Calculated properties

Rh2SiSe3 (#6); r2SCAN+rVV10; V/N 17.9 A^3/atom
Cd3Sb2O8 (#12); r2SCAN; shear modulus 39 GPa; modulus of elasticity 106 GPa
Be2GeSiN4 (#82), temperature: 300, grain: 1000; HSE06; phonon thermal conductivity in the direction of highest conductivity at room temperature from HSE06 Boltzmann transport calculations 113.29 W/mK; mean phonon thermal conductivity κph at room temperature for isotopically pure material (Boltzmann transport, HSE06) 117.54 W/mK; proportion of heat-carrying phonon scattering due to 4-phonon interactions at room temperature (Peierls-Boltzmann equation, HSE06 hybrid functional) 1.3 %; HSE06 BTE mean free path Λ50 at 50% thermal conductivity accumulation at room temperature 261.8 nm; lattice contribution to the a-axis thermal conductivity at room temperature (HSE06 + BTE) 94.34 W/mK; b-axis lattice thermal conductivity at room temperature (HSE06, phonon BTE) 94.34 W/mK
Y3LaBaSi3O13 (#173); r2SCAN; V/N 13.2 A^3/atom
YB2C3 (#65), (041) surface; r2SCAN; WF 4.00 eV
Si3O2F6 (#15); HSE06; magnetic moment 0.00 Bohr magnetons per atom
KAu4Ga6 (I4/mmm); r2SCAN; min. plasma freq. over all directions 3.67 eV; maximum plasma frequency over all directions 6.00 eV; root mean square Fermi velocity 7.58 10⁵ m/s; resistivity × mean free path (ρλ) 13.9 10⁻¹⁶ Ω m²; resistivity times electron mean free path along the axis where the product is smallest 11.2 10⁻¹⁶ Ω m²; resistivity × electron MFP, worst axis 26.8 10⁻¹⁶ Ω m²
γ-P3N5; r2SCAN+rVV10; formation enthalpy -0.26 eV per atom; vs measured: P3N5 (phase not stated): formation enthalpy -71.4 kcal/mol (298 K)
InFeBi2O6 (#7); a switching path (energies and Berry phases in r2SCAN+U); intrinsic ferroelectric switching field Esw 31.2 MV/cm
OsBa2O5 (#62), spin polarization neglected; r2SCAN; shear modulus 46 GPa; modulus of elasticity 119 GPa
GeSi11C12 (Pm), wavelength: 193, thickness: 1000, diameter: 30, bias: 2, gap: HSE06, bands: semilocal; AMSET (on r2SCAN's bands); photodiode electron mobility μn 2680.9 cm2/V·s; hole drift mobility in the photodiode 445.1 cm2/V·s
Zn2I5Cl (C2); HSE06, on the structure from r2SCANh, of the electrons alone, at long wavelengths; index of refraction calculated with HSE06 2.008; HSE06-calculated refractive-index anisotropy Δn 0.617
CuCl2 (Pbam); r2SCAN+rVV10 (remark: the magnetic order is undecided); largest atomic magnetic moment 0.57 μ_B; magnetic polarization J 0.00 T; energetic preference for ferromagnetism over the lowest-lying alternative ordering -1 meV per magnetic atom; vs measured: CuCl2 (C2/m): ordered moment 0.5 μB (for Cu, at 2 K, by neutron diffraction, on a powder)
Rh2GaFe2LiO8 (#19), (100) surface; r2SCAN+U; surface formation energy 1.63 J/m²
PtNi2Fe (#123), (212) surface; r2SCAN; surface formation energy 2.28 J/m²
Mo2CH (#164); r2SCAN; incompressibility 270 GPa
HfAl4C4 (P-3m1), temperature: 300; Boltzmann equation in PET-MAD, on a structure that the potential relaxed and DFT didn't (remark: without scattering by electrons); κ_lat along the b axis at room temperature from the phonon Boltzmann equation with a machine-learned potential 32.45 W/mK; κph ∥ c (300 K, BTE, ML potential) 7.50 W/mK
Co2O3 (#60); r2SCAN; V/N 8.2 A^3/atom
ZnYPO (#166); HSE06; formation enthalpy -2.01 eV per atom
Ir3Ba2Si5 (#72); r2SCAN; formation enthalpy -0.61 eV per atom
Al6MnC4 (#164); r2SCAN; incompressibility 132 GPa
Ca2In2O5 (Cmcm); HSE06; formation enthalpy -2.23 eV per atom
HfPt2O6 (#162); r2SCAN, quasi-harmonic to first order; mean linear thermal expansion coefficient at room temperature from r2SCAN 3.8 10⁻⁶/K; linear thermal expansivity α averaged from 300 K to 1000 K using the r2SCAN meta-GGA 5.1 10⁻⁶/K; r2SCAN Grüneisen parameter γ at room temperature 0.94; αV BT (300 K, r²SCAN) 2.47 MPa/K
ScHgCsTeSe2 (#63); HSEsol, of the electrons alone, at long wavelengths; birefringence 0.667; n 2.520
Ga5PtCo4 (#166), (0001) surface; r2SCAN; surface formation energy 1.27 J/m²
PdCuCl4 (#55); r2SCAN+rVV10; magnetic moment 0.00 Bohr magnetons per atom
Sn6Tl6MgRb6 (#148); r2SCAN; V/N 38.5 A^3/atom
L10 ZnPd (#123), (112) surface; r2SCAN; WF 4.48 eV
Pt7I2Br12 (#64); r2SCAN; V/N 32.2 A^3/atom
SrMg2P2O8 (#147); r2SCAN; r2SCAN Boltzmann-transport lattice thermal conductivity κl along the best-conducting direction at room temperature 1.95 W/mK
rhombohedral TiBaO3 (#160); an optimally tuned hybrid (PBE-based); optimally tuned short-range exact-exchange fraction 21.1 %; ⟨r²⟩ − ⟨r⟩² of the Wannier function used for tuning 1.60 Å²
Li3Cu2Zn4 (P-3m1), (01-13) surface; r2SCAN; WF 3.98 eV